Computed values

TASK gives LiBC2O4F2 [Cmcm] a computed largest gap near EF of 4.668 eV and a computed occupied-unoccupied gap of 4.668 eV.
HSE06+D3(BJ) gives the point defect As_S in orthorhombic BrLuS [#59] (sublattice concentration 1/8) a computed largest gap near EF of 1.813 eV, a computed occupied-unoccupied gap of 1.145 eV, a net spin magnetization integrated over the cell of 1 Bohr magnetons and a maximum local spin moment of 0.501 Bohr magnetons.
r²SCAN gives the neutral point defect V_N (next to 2 Al, 1 Ga and 1 In) in tetragonal Al5Ga2InN8 [#115] (supercell size: 32 atoms) a computed largest gap near EF of 2.163 eV and a computed occupied-unoccupied gap of 0.405 eV.
TASK predicts that the point defect Hg_Cd in cubic ordered Mg0.75Cd0.25S [#215] (sublattice concentration 1/8) has a computed largest gap near EF of 4.001 eV and a computed occupied-unoccupied gap of 4.001 eV.
Experiment gives Ba2BiO6Ta (R-3) a band gap of 3.2 eV (film, 40 nm, optical absorption). HSE predicts that rhombohedral Ba2BiO6Ta [#148] has a computed largest gap near EF of 3.621 eV and a computed occupied-unoccupied gap of 3.621 eV.
PBEsol+D3 gives the neutral point defect V_Se (site 2 of 5) in rhombohedral ordered Cd0.4Zn0.6Se [#160] (supercell size: 40 atoms) a computed largest gap near EF of 1.121 eV and a computed occupied-unoccupied gap of 1.121 eV.
HSE gives the neutral point defect Zr_Sr in rhombohedral N2SrZr [#166] (supercell size: 52 atoms) a computed largest gap near EF of 1.303 eV and a computed occupied-unoccupied gap of 0.000 eV.
DD-RSH-CAM gives Ba3MoO6 [P21/c] a computed largest gap near EF of 4.735 eV and a computed occupied-unoccupied gap of 4.735 eV.
In the lab, Sc0.2Al0.8N (alloy, P63mc) shows a band gap of 5.0 eV (film, absorption edge from spectroscopic ellipsometry). HSE predicts that the neutral point defect V_Sc in tetragonal ordered Sc0.2Al0.8N [#119] (supercell size: 50 atoms) has a computed largest gap near EF of 1.447 eV, a computed occupied-unoccupied gap of 1.108 eV, a net spin magnetization integrated over the cell of 3 Bohr magnetons and a maximum local spin moment of 0.544 Bohr magnetons.
HSE gives a neutral Te-on-Pt antisite in a sheet of PtTeCl2 (32-atom cell) a computed largest gap near EF of 2.372 eV and a computed occupied-unoccupied gap of 2.372 eV.
HISS predicts that the point defect Sb_Si in cubic Hf3O8Si [#215] (sublattice concentration 1/4) has a computed largest gap near EF of 3.746 eV, a computed occupied-unoccupied gap of 1.806 eV, a net spin magnetization integrated over the cell of 1 Bohr magnetons and a maximum local spin moment of 0.221 Bohr magnetons.
HISS gives the neutral point defect V_P (4-fold site) in rhombohedral P3RbZn4 [#166] (supercell size: 32 atoms) a computed largest gap near EF of 0.385 eV and a computed occupied-unoccupied gap of 0.000 eV.